DFT results

We ran r²SCAN+rVV10 on RuCoGa2 intermetallic [C2/m] and found that its atomic volume is 12 Å^3/atom. When Rb2AsCl5 [I4mm] is calculated with r²SCAN, the heat of formation is -1.6 eV per atom. We ran SevenNet-l3i5+D3(BJ) (machine-learned potential) on LiNbOsSn intermetallic [F-43m] and found that its GH is 47.66 GPa, its Hill-averaged Young's modulus is 135.4 GPa, its elastic stiffness constant C11 is 307.6 GPa, its elastic stiffness constant C12 is 275.1 GPa, its elastic stiffness constant C44 is 94.15 GPa and its Hill-averaged Poisson ratio is 0.421. When strontium lead nitride (SrPbN2) [I-42d] is calculated with HSE, the electron effective mass m* is 0.25 mₑ. When sodium thallium telluride (NaTlTe2) [P-4m2] is calculated with HSE, the heat of formation is -0.5 eV per atom. We ran PET-OMAD-S (machine-learned potential) on CdHg4SSe4 [I-4m2] and found that its GH is 13.85 GPa, its Hill-averaged Young's modulus is 38.13 GPa, its elastic stiffness constant C11 is 76.83 GPa, its elastic stiffness constant C12 is 32.06 GPa, its elastic stiffness constant C13 is 46.84 GPa and its elastic stiffness constant C33 is 60.42 GPa. When ScAg2Si2 [I4/mmm] (on the lattice of EuAg2Si2) is calculated with r²SCAN, the DOS within ~0.2 eV of EF is 0.285 states/eV per atom. We ran SevenNet-l3i5 (machine-learned potential) on lead cadmium tin telluride (Pb2CdSnTe4) [R3m] (uniaxial strain ε = +1% along [0001]) and found that its lowest q = 0 optical phonon frequency ν_opt (minus sign if imaginary) is 23.82 cm^-1. When Mg2ScPd2 intermetallic [C2/m] (uniaxial strain ε = -0.8% along [001]) is calculated with r²SCAN, the DOS within ~0.2 eV of EF is 0.463 states/eV per atom, the E_strain is 0.096 meV atom⁻¹ and the stress along the uniaxial loading direction (positive for tension) is -0.160 GPa. We ran GGA-PBEsol on Ni2CuAg5 intermetallic [P2/m] and found that its net spin moment is 0.1 μB/atom. We ran r²SCAN on cobalt nickel germanide (CoNiGe2) [Pmc21] and found that its cell length a is 3.393 angstrom, its lattice parameter b is 5.903 angstrom, its lattice parameter c is 5.224 angstrom, its calculated density is 8.343 g/cm³ and its mean nearest-neighbour distance is 2.318 angstrom. When tin tantalum niobium oxide (SnTaNbO6) [Cm] (biaxial ε∥ = +0.5%, (001) plane) is calculated with LDA, the atomic volume is 14 Å^3/atom. We ran BEEF-vdW on lithium beryllium arsenide (LiBeAs) [P63mc] and found that its electron effective mass m* is 0.42 mₑ. We ran GGA-PBEsol on Al3P2As [Imm2] and found that its long-wavelength refractive index n∞ averaged over polarisation directions is 2.955. When chalcopyrite ZnGeSb2 is calculated with LAK, the electron effective mass m* is 0.02 mₑ. We ran r²SCAN on molybdenum platinum germanide (MoPtGe) [P21/m] and found that its Debye temperature from elastic constants is 273.6 K. When MoN (P63mc) at ambient pressure is measured, the volume is 10.01 Å³/atom (diffraction). When MoN [P63/mmc] (at 6 GPa) is calculated with mBEEF, the atomic volume is 10 Å^3/atom. When MnCoZn4 [P4/mmm] (-1% uniaxial strain along [100]) is calculated with PBEsol+DMFT, the highest long-lived on-site d-electron moment in the paramagnetic (PM) phase is 2.766 μB and the largest instantaneous d-shell moment m_inst is 3.082 μB. In experiments on BeS (F-43m) at ambient pressure, the band gap is 5.5 eV. We ran HSE12s on wurtzite beryllium monosulfide [P63mc] (under 4 GPa pressure) and found that its theoretical band gap Eg is 4.5 eV. We ran HISS on HfGeS2 [R-3m] and found that its lowest q = 0 optical phonon frequency ν_opt (minus sign if imaginary) is 48.32 cm^-1. We ran PET-OMat-S (machine-learned potential) on Ag10SiGe [Imm2] and found that its transverse sound velocity vt of the polycrystalline aggregate is 1.350 km/s and its Debye temperature from elastic constants is 175.4 K. When ZrTiSnS6 [P3m1] (-1% uniaxial strain along [11-20]) is calculated with rVV10, the stress along the uniaxial loading direction (positive for tension) is -1.217 GPa. We ran r²SCAN on sodium barium phosphide (Na4BaP2) [R-3m] (in the unit cell of Na4BaAs2) and found that its mean nearest-neighbour distance is 3.011 angstrom and its mean P-site bond distance (CN = 10) is 3.215 angstrom. As measured, SrSe (Fm-3m) has a volume of 30.23 Å³/atom (diffraction). We ran PET-MAD-S 1.6 (machine-learned potential) on SrSe (strontium monoselenide) [R3m] and found that its atomic volume is 31 Å^3/atom. When yttrium indium gallium nitride (Y2In2GaN5) [R-3m] is calculated with TPSS, the electron effective mass m* is 0.14 mₑ. We ran GGA-PBEsol on Be2STe [I-42d] (+3.6% biaxial strain in the (001) plane) (remark: without LO-TO splitting) and found that its ω_max(Γ) is 562 cm^-1. When GaAlS2Se [Cm] is calculated with LDA, the atomic volume is 22 Å^3/atom. When ScAs3Se6 [R3m] (in the unit cell of ScSb3Se6) is calculated with PET-OMat-S+D3(BJ) (machine-learned potential), the lowest q = 0 optical phonon frequency ν_opt (minus sign if imaginary) is -49.21 cm^-1. When In3BN2P2 [P-4m2] is calculated with HSE, the DOS within ~0.2 eV of EF is 0.058 states/eV per atom. We ran LDA on BaPd3Ga2 intermetallic [P6/mmm] and found that its DOS within ~0.2 eV of EF is 0.260 states/eV per atom. We ran AM05 on Cd3Mg3S2Se4 [P3m1] and found that its reciprocal of the direction-averaged inverse hole effective mass is 0.457 mₑ. When Y2Pt3PdSi2 [P3m1] (on the lattice of Y2Pt3PdGa2) is calculated with r²SCAN, the room-temperature resistivity is 22 μΩ cm.